{"compound": "Hf3Co", "space_group": "Cmcm", "method": "r²SCAN", "total magnetic moment per atom [μB/atom]": 0.0}
{"compound": "TiNi6Zn5(1 0 0) slab", "space_group": "Cmmm", "system": "no spin", "method": "r²SCAN", "vacuum work function [eV]": 4.2}
{"compound": "TiGeTe6", "space_group": "C2/m", "system": "Ag_i", "method": "a hydrogen-like model (on r2SCAN+rVV10's band mass)", "remark": "a hydrogen-like estimate", "donor ionization energy [eV]": 0.00, "deepest defect transition level, from the nearer of the VBM and CBM [eV]": 0.00}
{"compound": "W9C4", "space_group": "R32", "method": "r²SCAN", "shear modulus G [GPa]": 177, "elastic modulus (E) [GPa]": 454}
{"compound": "Sc17TiIr6O36", "space_group": "P1", "method": "r²SCAN", "mass per unit volume [g cm⁻³]": 6.02, "E_hull (compound itself excluded from the hull) [meV atom⁻¹]": 103, "E_coh [eV per atom]": 6.63}
{"compound": "MgCdGe2P4(1 1 0) slab", "space_group": "I-4", "method": "band alignment in G0W0 (on r2SCAN's bands)", "ionisation energy of the most stable surface (G₀W₀) [eV]": 6.13}
{"compound": "nitratine (nitrate of soda)", "method": "r²SCAN", "K0 [GPa]": 32, "lab value": "bulk modulus 26.2 GPa"}
{"compound": "Gd(CN2)F", "space_group": "Cmcm", "method": "an estimate of Ce³⁺'s light (PBEsol ΔSCF and a learned potential's force constants)", "Ce(III) luminescence Stokes shift (est.) [eV]": 0.74, "estimated bandwidth of each component of the Ce³⁺ emission doublet at room temperature [meV]": 352}
{"compound": "Ag16Cd8ZrSi7S32", "space_group": "Cm", "method": "r2SCANh", "atomic volume [Å³ per atom]": 23}
{"compound": "Y3GaC", "space_group": "Pm-3m", "method": "r²SCAN", "mass per unit volume [g cm⁻³]": 5.06, "E_hull (compound itself excluded from the hull) [meV atom⁻¹]": 8, "E_coh [eV per atom]": 5.17, "density of states at the Fermi level [per eV per atom]": 0.07}
{"compound": "BaPd2Zn2(0 0 1) slab", "space_group": "I4/mmm", "method": "RPBE", "RPBE molecular adsorption energy of O2 [eV]": -3.16}
{"compound": "Sm2Rh3Ge", "space_group": "R-3m", "method": "r²SCAN", "formation energy [eV per atom]": -0.9}
{"compound": "La2Te2S", "space_group": "Cmc21", "method": "r2SCAN+rVV10", "hydrogenic donor ionization energy ED [meV]": 40.2, "aB* of a hydrogen-like donor [angstrom]": 11.1, "static relative permittivity εr screening a point charge": 16.2}
{"compound": "AgSc5S8", "space_group": "C2/m", "method": "G0W0 with spin-orbit coupling", "calculated electronic band gap [eV]": 1.6}
{"compound": "In8As7N", "space_group": "F-43m", "method": "r²SCAN", "formation energy [eV per atom]": -0.3}
{"compound": "Ta24NbW7", "space_group": "Fmmm", "method": "r²SCAN", "mass per unit volume [g cm⁻³]": 16.96, "E_hull (compound itself excluded from the hull) [meV atom⁻¹]": 1, "E_coh [eV per atom]": 7.97, "density of states at the Fermi level [per eV per atom]": 0.89}
{"compound": "CaCd2Sb2", "space_group": "P-3m1", "system": "(10-13) surface", "method": "r2SCAN+rVV10", "surface energy per unit area [J m⁻²]": 0.7}
{"compound": "Y2ReAl3", "space_group": "R-3m", "method": "r2SCAN+rVV10", "mass per unit volume [g cm⁻³]": 6.40, "E_hull (compound itself excluded from the hull) [meV atom⁻¹]": 49, "E_coh [eV per atom]": 5.10, "density of states at the Fermi level [per eV per atom]": 0.59}
{"compound": "Cs2Pb2Te3", "space_group": "C2/c", "method": "HSE", "calculated direct gap Eg^dir [eV]": 1.29}
{"compound": "Pt9Ag17Si", "space_group": "R3m", "method": "r²SCAN", "total magnetic moment per atom [μB/atom]": 0.0}
{"compound": "TlAgSe", "space_group": "Pnma", "method": "DD-RSH-CAM with spin-orbit coupling", "calculated electronic band gap [eV]": 0.9}
{"compound": "TmNiGa4(1 1 2) slab", "space_group": "Cmcm", "method": "RPBE", "RPBE ΔE_ads(*H) [eV]": -0.33}
{"compound": "CsDySe2", "space_group": "R-3m", "method": "r²SCAN", "mass per unit volume [g cm⁻³]": 5.80, "E_hull (compound itself excluded from the hull) [meV atom⁻¹]": -89}
{"compound": "Sc3InS(0 1 0) slab", "space_group": "Pnma", "method": "r²SCAN", "remark": "on the Sc side of (010), with the saddle 0.46 eV below the gas", "kinetic barrier to dissociative adsorption of NH3 gas with the r2SCAN meta-GGA [eV]": 0.00}
{"compound": "Nb8Zn(2 1 0) slab", "space_group": "I4/mmm", "method": "r²SCAN", "surface energy per unit area [J m⁻²]": 2.3}
{"compound": "Cr5Si3", "space_group": "I4/mcm", "method": "r²SCAN", "K0 [GPa]": 140}
{"compound": "Ag16AlB15Se32", "space_group": "I-4", "method": "r²SCAN", "atomic volume [Å³ per atom]": 19}
{"compound": "Bi2GeTe4", "space_group": "R3m", "method": "HSE06+D3", "formation energy [eV per atom]": -0.2, "lab value": "Bi2GeTe4 (R-3m): formation enthalpy -149.8 kJ/mol, or -0.2218 eV/atom (powder, 298 K, EMF of concentration cells)"}
{"compound": "Nb5AlSn2", "space_group": "I4/mcm", "method": "r²SCAN", "total magnetic moment per atom [μB/atom]": 0.0}
{"compound": "WCo(0001) slab", "space_group": "P63/mmc", "system": "no spin", "method": "GGA-PBEsol", "surface energy per unit area [J m⁻²]": 3.7}
{"compound": "RuAsTe(0 0 1) slab", "space_group": "P21/c", "method": "r2SCAN+rVV10", "surface energy per unit area [J m⁻²]": 1.4}
{"compound": "Sc5Si2Te2", "space_group": "Cmce", "method": "r²SCAN", "largest site-resolved magnetic moment [μB]": 0.39, "net magnetization [T]": 0.12, "Fermi-level spin polarization magnitude [%]": 6}